Simulation summary

monoclinic Y3Sc2InN6 (Cm), Ti_Y (site 2 of 3), 1 out of 6 by DFT-HSE06 → calculated widest gap near the Fermi level 1.401 eV, calculated gap between filled and empty levels 0.000 eV
monoclinic Ga2AlN3 (Pm), neutral Vac_Ga (site 1 of 4), supercell of 48 atoms by HISS → calculated widest gap near the Fermi level 1.349 eV, calculated gap between filled and empty levels 1.140 eV, net spin moment of the cell 3 μB, largest spin moment on one atom 0.687 μB [measured: Ga2AlN3 (alloy, P63mc): band gap = 4.09 eV (film, photoluminescence peak)]